Computed values

According to DFT-PBE, rutile-type manganese(II) fluoride has a S-wave velocity of the polycrystalline material of 2.643 km s⁻¹ and a Debye temperature from elastic constants of 371.2 K. Measurements on MnF2 (P42/mnm) find a transverse speed of sound of 2.804 km/s (rutile, 298 K, isotropic Hill average from single-crystal elastic constants, resonance) and a Debye temperature of 402.7 K (rutile, 300 K, from elastic constants, Hill average of single-crystal constants, pulse ultrasonic).
According to MACE-MPA-0+D3(BJ) (machine-learned potential), trigonal Cu₂InScO₄ (P312, no. 149) has a S-wave velocity of the polycrystalline material of 2.513 km s⁻¹ and a Debye temperature from elastic constants of 354.9 K.
According to DFT-PBE, orthorhombic ordered Mg₀.₅Zn₀.₅Se (Cmmm, no. 65) has a S-wave velocity of the polycrystalline material of 1.814 km s⁻¹ and a Debye temperature from elastic constants of 204.2 K.
At the WC level, tetragonal Al₃P₂As (I4̄m2, no. 119) shows a S-wave velocity of the polycrystalline material of 3.919 km s⁻¹ and a Debye temperature from elastic constants of 468.9 K.
According to DFT-PBEsol, monoclinic MgCdZn₂Te₄ (Pm, no. 6) has a S-wave velocity of the polycrystalline material of 1.798 km s⁻¹ and a Debye temperature from elastic constants of 191.5 K.
At the DFT-r2SCAN level, orthorhombic Na₂SrCdSb₂ (Pmc2₁, no. 26) shows a S-wave velocity of the polycrystalline material of 1.873 km s⁻¹ and a Debye temperature from elastic constants of 201.0 K.
According to DFT-PBEsol, orthorhombic TiMo₃ (Cmmm, no. 65) has a S-wave velocity of the polycrystalline material of 3.213 km s⁻¹ and a Debye temperature from elastic constants of 431.0 K.
At the spline MEAM (force field) level, silicon-III shows a S-wave velocity of the polycrystalline material of 5.538 km s⁻¹ and a Debye temperature from elastic constants of 711.8 K. When Si (Ia-3) is measured, the Debye temperature is 517 K (polycrystal, calorimetric, low-temperature heat capacity). When Si (Fd-3m) is measured, the transverse speed of sound is 5.5 km/s.
According to DFT-r2SCAN, Al4As3Sb (Pmm2) has a S-wave velocity of the polycrystalline material of 3.276 km s⁻¹ and a Debye temperature from elastic constants of 373.4 K.
At the DFT-PBE level, rhombohedral ordered Cd₀.₅Zn₀.₅Te (R3m, no. 160) shows a S-wave velocity of the polycrystalline material of 1.755 km s⁻¹ and a Debye temperature from elastic constants of 181.7 K.
At the DFT-PBEsol level, YGaAl2N4 (Cm) shows a S-wave velocity of the polycrystalline material of 3.562 km s⁻¹ and a Debye temperature from elastic constants of 514.2 K.
At the PBE+D3(BJ) level, rhombohedral ordered AlP₀.₇₅As₀.₂₅ (R3m, no. 160) shows a S-wave velocity of the polycrystalline material of 4.130 km s⁻¹ and a Debye temperature from elastic constants of 496.4 K.